Q: What does DFT-PBEsol give for the (11-20) surface of Zn4HgS5 [R3m, rhombohedral] (3.8 Å thick film)?
A: The ionisation energy is 5.99 eV.

Q: What does optB88-vdW give for the (0001) surface of beta-trisilicon tetranitride (7.3 Å thick film)?
A: The ionisation energy is 6.01 eV.

Task: estimate the DFT-HSE06 result for the (11-20) surface of Al3ScN4 [P3m1, trigonal] (4.8 Å thick film).
Answer: ionisation energy 5.38 eV

Q: What does SCAN give for a 2D sheet of InSb3Se4S2 (remark: doubtful)?
A: The ionisation energy is 5.39 eV.

Q: What does DFT (LDA) give for the (100) surface of Al2ScLaO6 [Imm2, orthorhombic] (7.9 Å thick film) (remark: doubtful: the cell's symmetry or starting geometry may have kept it from a lower structure)?
A: The ionisation energy is 6.59 eV.

Q: What does DFT (LDA) give for the (11-20) surface of Ge3SSeTe [P3m1, trigonal] (9.9 Å thick film)?
A: The ionisation energy is 4.89 eV.

Task: estimate the optB88-vdW result for the (001) surface of tetragonal barium tungsten oxide (12.9 Å thick film).
Answer: ionisation energy 6.79 eV

Q: What does PBE0@PBE give for a thin film exposing the (10-10) face of AlN (aluminium nitride) (with a thickness of about 14 Å)?
A: The ionisation energy is 6.96 eV.

Task: estimate the LDA+U result for the (010) surface of VTaO5 [P21/m, monoclinic] (7.4 Å thick film).
Answer: ionisation energy 6.72 eV

Q: What does PBEsol+D3(BJ) give for the (110) surface of chalcopyrite magnesium silicon arsenide (6.3 Å thick film)?
A: The ionisation energy is 5.10 eV.

Q: What does DFT-PBE give for the (11-20) surface of Y3C2I [P-3m1, trigonal] (7.5 Å thick film)?
A: The ionisation energy is 2.89 eV.

Task: estimate the DFT-PBEsol result for a 2D sheet of TiHf2S6 [C2/m, monoclinic] (1 layer thick).
Answer: ionisation energy 6.29 eV

Task: estimate the PBE+D3(BJ) result for a sheet of beta-GaSe [P63/mmc] (3 layers).
Answer: ionisation energy 5.30 eV
Experiment gives GaSe (P-6m2) an ionisation energy of 5.4 eV (ultraviolet photoemission in ultrahigh vacuum).

Task: estimate the rev-vdW-DF2 result for a sheet of Hf4TiSnS12 [P-1] (2 layers).
Answer: ionisation energy 6.53 eV

Q: What does DFT-PBE give for the (100) surface of HfTiO4 (hafnium titanate) [P21, monoclinic] (14.8 Å thick film)?
A: The ionisation energy is 7.28 eV.

Q: What does DFT-PBEsol give for the (010) surface of Ga2BaAs2 [P21/c, monoclinic] (4.9 Å thick film)?
A: The ionisation energy is 3.49 eV.